Calculated properties

crystal & symmetry & case & functional & remark & result & measured \\
\hline
Sn4S4SeTe3 & P3m1 & +2% biaxial strain in the (0001) plane & HSE06+D3(BJ) & - & density of states within about 0.4 eV of the Fermi energy 0.128 states/eV per atom & - \\
FeNi₅ & P4/mmm & - & EAM (force field) & - & shear modulus (VRH average) 109.4 GPa; VRH Young's modulus 281.2 GPa; single-crystal elastic constant C11 376.0 GPa; single-crystal elastic constant C12 79.46 GPa; single-crystal elastic constant C13 189.4 GPa; single-crystal elastic constant C33 300.8 GPa & - \\
K6OSe2 & P-3m1 & - & hybrid DFT (HSE06) & - & calculated minimum direct band gap 2.706 eV; optical transition energy (median) 6.646 eV & - \\
ZrSHCl & R3m & - & HSE06+D3(BJ) & - & electron band mass 0.86 m_0 & - \\
BaPdO₃ & P6₃mc & - & DFT (r2SCAN) & - & heat of formation -1.65 eV per atom & - \\
Gd3SbO7 & Cmcm & - & DFT (PBEsol) & - & mean atomic volume 13.6 Å3/atom & - \\
Co₂Ni₇ & P3̄1m & - & OFR2 & - & mean atomic volume 10.4 Å3/atom & - \\
Ta₅Nb₄ & I4/mmm & - & OFR2 & - & density of states within about 0.2 eV of the Fermi energy 1.408 states/eV per atom & - \\
In₂AlGaTe₄ & Cm & - & DFT (r2SCAN) & doubtful: it includes the strain energy of another functional's geometry & heat of formation -0.37 eV per atom & - \\
Y₂Ni₂O₇ & Fd3̄m & - & hybrid DFT (HSE06) & - & heat of formation -2.09 eV per atom & - \\
FeSb₂O₆ & P3̄1m & - & DFT (r2SCAN) & - & density of states within about 0.2 eV of the Fermi energy 0.525 states/eV per atom; spin polarization near the Fermi level -97.08 %; shear modulus (VRH average) 61.80 GPa; VRH Young's modulus 160.6 GPa; single-crystal elastic constant C11 281.1 GPa; single-crystal elastic constant C12 152.4 GPa & - \\
AgCo₄ & I4/m & (001) plane strained biaxially by -1.5% & DFT (PBEsol) & - & mean atomic volume 11.5 Å3/atom & - \\
Ga6S2Se2Te5 & C2/m & - & DFT (LDA) & - & density of states within about 0.4 eV of the Fermi energy 0.197 states/eV per atom & - \\
NbV2Sn & Ama2 & - & DFT (PBEsol) & - & mean atomic volume 16.0 Å3/atom & - \\
BaLaFeSnO₆ & Pc & - & DFT (PBEsol) & not the ground state & compression modulus 155 GPa & - \\
Ag₄SO₅ & I4/m & - & PET-OMAD-S (machine-learned potential) & - & single-crystal elastic constant C44 71.98 GPa; ν_VRH 0.333; longitudinal wave velocity of the polycrystalline aggregate 4.971 km s⁻¹; polycrystalline shear wave velocity 2.490 km s⁻¹; ΘD (elastic) 367.0 K & - \\
Sc₂Pd₂Pb & P4/mbm & (110) plane strained biaxially by -3% & DFT (r2SCAN) & - & a-axis lattice constant 7.667 Å; length of lattice vector c 3.221 Å; mass density 8.962 g/cm³; mean nearest-neighbour distance 2.783 Å; shortest Pb–neighbor distance in the first coordination shell 2.966 Å; distance from Pb to its farthest first-shell neighbor 3.339 Å & - \\
Hf₃Pt₂PdAl₃ & P6̄2m & - & DFT (PBEsol) & - & density of states within about 0.2 eV of the Fermi energy 0.284 states/eV per atom; shear modulus (VRH average) 76.23 GPa; VRH Young's modulus 198.7 GPa; single-crystal elastic constant C11 270.8 GPa; single-crystal elastic constant C12 107.7 GPa; single-crystal elastic constant C13 140.4 GPa & - \\
Be₂BO₃H & R3̄c & (0001) plane strained biaxially by +3% & hybrid DFT (HSE06) & - & mean atomic volume 9.9 Å3/atom & - \\
zinc metasilicate & Ibam & - & AM05 & doubtful: a label or description may not fit the structure that was computed & calculated energy band gap 3.64 eV & - \\
Mn₄PdPtNi₄ & P4/m & - & DFT (PBEsol) & - & compression modulus 188 GPa & - \\
VCrPt₆ & P4/mmm & (001) plane strained biaxially by -1.5% & hybrid DFT (HSE06) & doubtful: the cells may be in different spin or electronic states, so their differences needn't come from the stated change & magnetic moment 0.55 μB per atom & - \\
B₈N₂AsP₃Sb₂ & C2 & - & SevenNet-0 (machine-learned potential) & without LO-TO splitting & ω_max(Γ) 721 1/cm & - \\
W₅Ge₃ & I4/mcm & (001) plane strained biaxially by -2% & DFT (r2SCAN) & - & density of states within about 0.4 eV of the Fermi energy 0.603 states/eV per atom; strain-induced change in total energy 18.75 meV per atom; mean biaxial stress (tension positive) -9.534 GPa & - \\
Pr2S2Te & I4/mmm & - & MACE-MPA-0 (machine-learned potential) & - & lowest optical phonon frequency at Γ (imaginary shown as negative) -63.36 1/cm & - \\
TaPd & P4/nmm & - & DFT (LDA) & - & density of states within about 0.2 eV of the Fermi energy 0.577 states/eV per atom; mean magnitude of the group velocity on the Fermi surface 4.370 10⁵ m/s & - \\
MgGe₂O₅ & Cmcm & - & DFT (r2SCAN) & - & electron band mass 0.32 m_0 & - \\
AlGaPbBr6 & R3 & +1% uniaxial strain along [11-20], other dimensions held & rev-vdW-DF2 & - & electron band mass 0.46 m_0 & - \\
Zr₃Ir & Pm3̄n & at the lattice parameters of Nb₃Ir & SOGGA & - & density of states within about 0.2 eV of the Fermi energy 0.954 states/eV per atom & - \\
rhombohedral perovskite potassium metaniobate & - & - & DFT (r2SCAN) & - & electron band mass 0.79 m_0 & - \\
YMnNiP₂ & I4̄m2 & - & SCAN+rVV10 & - & mean atomic volume 13.8 Å3/atom & - \\
dry ice (carbon dioxide) & - & - & BEEF-vdW & - & mean atomic volume 16.1 Å3/atom & volume 14.82 Å³/atom (150 K, diffraction) \\